Calculated properties

compound & symmetry & system & theory & remark & computed smallest direct band-gap energy Eg,dir [eV] & expt. \\
\hline
K2Te & Fm-3m & on the r2SCAN+rVV10 structure & G₀W₀@r2SCAN & - & 4.05 & - \\
marcasite-type RuAs₂ & - & based on the r2SCAN crystal structure & QSGW with the vertex & - & 1.18 & - \\
monoclinic KSb & No. 14 & - & r2SCANh & - & 1.37 & band gap 0.9 eV \\
vacancy-ordered double perovskite Rb₂SnBr₆ & - & - & optB88-vdW & - & 0.89 & - \\
SmPO4 & P21/c & - & HSE06+D3 & 4f levels left out & 7.74 & - \\
tetragonal Na₂ZnGe₂Se₆ & No. 140 & cell and ions relaxed in r2SCAN+rVV10 & LC-ωPBE & - & 7.24 & - \\
CdSiP2 & I-42d & on the r2SCAN structure & GLLB-SC & - & 2.35 & smallest direct gap 2.71 eV (300 K, reflectance spectra) \\
rock-salt CaO & Fm-3m & on the r2SCAN structure & G₀W₀@r2SCAN & - & 7.08 & smallest direct gap 6.88 eV (NaCl type, single crystal, 2 K, direct gap at X point) \\
orthorhombic BaHgSe₂ & No. 26 & - & HSEsol & - & 1.60 & band gap 1.56 eV (optical diffuse reflectance spectroscopy) \\
monoclinic Ba₃V₄O₁₃ & No. 15 & - & r2SCAN meta-GGA & - & 3.43 & - \\
ferberite (FeWO₄) & No. 13 & r2SCAN+U relaxed structure & HSE06 hybrid DFT & - & 2.24 & - \\
monoclinic RbInS₂ & No. 15 & cell and ions relaxed in r2SCAN+rVV10 & G₀W₀@r2SCAN, plus r2SCAN's shift by spin-orbit coupling & - & 3.93 & - \\
orthorhombic Pb₃(B₃O₇)(NO₃) & No. 62 & - & HSE06+D3 & - & 4.57 & - \\
vacancy-ordered double perovskite Cs₂TeBr₆ & No. 225 & cell and ions relaxed in r2SCAN+rVV10 & an optimally tuned hybrid with spin-orbit coupling & - & 3.55 & - \\
K2Au2SnS4 & P-1 & - & DFT (PBEsol) & - & 1.81 & - \\
orthorhombic CsYHgSe₃ & No. 63 & - & HSEsol & - & 2.31 & band gap 2.54 eV (orthorhombic, single crystal, (001) face, measured on (001) crystal face) \\